Computed values

orthorhombic NiCa₂P in Amm2
functional: PBEsol
remark: without LO-TO splitting
maximum zone-center phonon frequency (no LO-TO splitting): 363 cm-1

Y4AlGa3O12 in P-1
functional: LDA
average electron effective mass: 0.50 m₀

BaZnSi3 in I-4m2
functional: PET-MAD-S 1.6 (machine-learned potential)
average volume per atom: 20 Å^3/atom

α-Al₄SiC₄, +3% [11̄00] uniaxial strain, lateral dimensions fixed
functional: PET-OMat-S+D3(BJ) (machine-learned potential)
remark: without LO-TO splitting
maximum zone-center phonon frequency (no LO-TO splitting): 872 cm-1

Zn2Co2N in P4/mmm
functional: LDA
magnetic moment: 0.2 μ_B/atom

hexagonal Rh₂B₃ in P6₃/mmc
functional: PET-OMat-S (machine-learned potential)
average volume per atom: 10 Å^3/atom

tetragonal AgCs₂F₅ in P4/mmm
functional: HSE06
average volume per atom: 23 Å^3/atom

AgHg2ScSe4 in I-42m
functional: HSE06
theoretical minimum direct energy gap: 1.550 eV

PbO in P63/mmc
functional: TASK
remark: doubtful: the gap is so narrow that the bands may be crossed or inverted
theoretical energy band gap: 0.1 eV
measured: PbO (phase not stated): band gap = 2.0 eV (indirect)

theta-Al2O3 in C2/m, +2.4% uniaxial strain along [100]
functional: r2SCAN
average volume per atom: 9 Å^3/atom
measured: unstrained Al2O3 (C2/m): volume = 9.37 Å³/atom (diffraction)

GaSeI in P21/m
functional: PBEsol+D3(BJ)
remark: doubtful: it relaxed to a cell whose proportions differ from the given one's by over 8%
compression modulus: 22 GPa

rhombohedral Al₂Te₃ in R3̄m
functional: r2SCAN+rVV10
ρ_calc: 5.306 g/cm³
mean nearest-neighbor separation: 2.746 Å
unit-cell parameter a: 4.005 Å
c lattice constant: 29.53 Å
⟨d⟩ from the Al site to its 6 NNs: 2.836 Å
measured: Al2Te3 (phase not stated): density = 4.5 g/cm³ (300 K)